Computed values

GeMgN2 (P3m1) (under -0.5% of biaxial strain in the (0001) plane (on the ordered crystal's own axes)) was studied in HSE06 (remark: doubtful), where its theoretical maximum gap around the Fermi energy equals 1.310 eV. In the lab, GeMgN2 (Pna21) shows a band gap of 4.28 eV (film, optical transmittance).
Within HSE06+D3(BJ), Cd substituting for In in InAlN2 (Pmc21) (under +0.8% of biaxial strain in the (001) plane (on the ordered crystal's own axes), 1 in 8) is found to have a theoretical maximum gap around the Fermi energy of 1.450 eV, a theoretical HOMO-LUMO gap of 0.575 eV, a total magnetization of the cell of 0.999 μB and a maximum spin magnetic moment on a single atom of 0.283 μB. In the lab, Al0.5In0.5N (alloy, wurtzite, P63mc) shows an optical gap of 2.56 eV (film, sputtered on sapphire, degenerate n-type 10^20-10^21 cm-3, Burstein-Moss shifted).
Arsenic on the selenium site (3-fold site) in GeSb2Se2Te2 (R3m) (12.5% As) was studied in r2SCAN+rVV10, where its length of lattice vector a equals 4.096 Å, its length of lattice vector c equals 40.68 Å, its avg. dopant–NN distance (3 neighbors) equals 2.760 Å and its per-atom volume change ΔV/V_0 equals -1.059 %.
Chlorine on the selenium site in GeSeTh (I4/mmm) (10% Cl) was studied in r²SCAN, where its length of lattice vector a equals 4.066 Å, its length of lattice vector c equals 17.56 Å, its avg. dopant–NN distance (5 neighbors) equals 3.104 Å and its per-atom volume change ΔV/V_0 equals -0.244 %.
The (001) surface of B20 MnSi (P213) (8.9 Å film) was studied in PBEsol, where its average DOS within approximately ±0.2 eV of the Fermi level equals 0.568 states/eV per atom, its spin polarization ratio near the Fermi energy equals -37.92 % and its maximum spin magnetic moment on a single atom equals 2.708 μB.
The (10-10) facet of w-AlN (10.8 Å film) was studied in LDA, where its ionization energy equals 5.92 eV. Experiment gives AlN (P63mc) an ionisation energy of 9.5 eV (air-exposed epitaxial film, unchanged after sputter and anneal, synchrotron ARUPS).
Within rev-vdW-DF2, HfPtSe3Te (Pm) is found to have a mean atomic volume of 23.9 Å³/atom.
The (001) facet of LaO3Y (C2/m) (17.2 Å film) was studied in MACE-MPA-0 (machine-learned potential), where its specific surface energy equals 0.68 J/m2.
CaCu2Si2 (I4/mmm) was studied in r²SCAN, where its average DOS within approximately ±0.2 eV of the Fermi level equals 0.291 states/eV per atom.
Within PBE, the (111) surface of K (Im-3m) (7.6 Å film) (remark: doubtful: the k-mesh, or the interpolation on it, may be too coarse) is found to have an average DOS within approximately ±0.2 eV of the Fermi level of 0.890 states/eV per atom.
Within HSE06@PBE, neutral antisite indium on the gallium sublattice in GaInO3 (R3c) (40-atom cell) is found to have a theoretical maximum gap around the Fermi energy of 3.006 eV and a theoretical HOMO-LUMO gap of 3.006 eV. In experiments on undoped GaInO3 (β-Ga2O3 type, C2/m), the band gap is 3.3 eV (approximate).
The (010) surface of γ-TeO2 (P212121) (5.1 Å film) was studied in PBE, where its specific surface energy equals 0.29 J/m2.
An isolated sheet of ordered GaSe0.5S0.5 (P63mc) (2 layers) was studied in PBE+D3(BJ) (remark: doubtful), where its ionization energy equals 5.47 eV.
luzonite-type In0.25Ga0.75P was studied in GFN1-xTB (tight binding), where its enthalpy of mixing ΔH_mix from the F-43m end members InP and GaP equals -97.55 meV atom⁻¹.
Within PBE, AlAs4Ga5Sb2 (P1) is found to have a mean atomic volume of 25.7 Å³/atom.
Within LDA, the (0001) facet of hexagonal GeO2 (7.7 Å film) is found to have an electron affinity of 6.06 eV.
Within PBE, neutral antisite molybdenum on the tungsten sublattice (site 2 of 3) in ordered W0.75Mo0.25S0.5Se1.5 (Pm) (24-atom cell) is found to have a theoretical maximum gap around the Fermi energy of 0.784 eV and a theoretical HOMO-LUMO gap of 0.784 eV.
N substituting for O (next to 3 Al and 1 Ga) in beta-GaAlO3 (C2/m) (8.33% N) was studied in PBE, where its total magnetization of the cell equals 1 μB and its maximum spin magnetic moment on a single atom equals 0.455 μB.
Aluminum on the silicon site in ordered PdSi0.5Ge0.5 (Pmc21) (1 in 8) was studied in PBE, where its average DOS within approximately ±0.4 eV of the Fermi level equals 0.262 states/eV per atom.
Within PBE, AlIn2N6Sc3 (C2/m) is found to have a static relative permittivity of 61.8.
Within PBEsol, TiNiSi2 (P4/mmm) is found to have an average DOS within approximately ±0.4 eV of the Fermi level of 0.508 states/eV per atom.
Within PBE, the (11-20) facet of Ge2PbSn (P3m1) (6.7 Å film) is found to have a specific surface energy of 0.49 J/m2.
Within r2SCAN+D3(BJ), Ge2O12SiSn3 (P2) (remark: doubtful: it includes the strain energy of another functional's geometry) is found to have an enthalpy of mixing ΔH_mix from the P2 end members SnSiO4 and SnGeO4 of 4.439 meV atom⁻¹.
Within LDA, Ti (P6/mmm) is found to have an average DOS within approximately ±0.2 eV of the Fermi level of 0.992 states/eV per atom and a ⟨v_F⟩ of 2.322 10⁵ m/s.